{"formula": "montroydite (HgO)", "sg": "Pnma", "experiment": "volume = 16.07 Å³/atom (diffraction)", "xc": "LDA", "remark": "doubtful: it relaxed to a cell whose proportions differ from the given one's by over 8%", "cell volume per atom [Å^3/atom]": 13.8}
{"formula": "CsCl-type LaIn", "xc": "BEEF-vdW", "cell volume per atom [Å^3/atom]": 31.5}
{"formula": "Hf4NbC5", "sg": "I4/m", "xc": "PBEsol", "cell volume per atom [Å^3/atom]": 11.9}
{"formula": "In8AsP2Sb5", "sg": "Cm", "xc": "r2SCAN", "cell volume per atom [Å^3/atom]": 31.9}
{"formula": "Ba3Sr3Mg3Zn2HgN3", "sg": "Pmmm", "xc": "HSE06", "cell volume per atom [Å^3/atom]": 26.1}
{"formula": "Ba2In2Bi2P", "sg": "C2/m", "xc": "r2SCAN", "cell volume per atom [Å^3/atom]": 33.4}
{"formula": "Zn2TiSnO6", "sg": "R3", "xc": "r2SCAN", "cell volume per atom [Å^3/atom]": 10.8}
{"formula": "MnAuZn2", "sg": "I-4m2", "xc": "PET-OMat-S (machine-learned potential)", "cell volume per atom [Å^3/atom]": 15.3}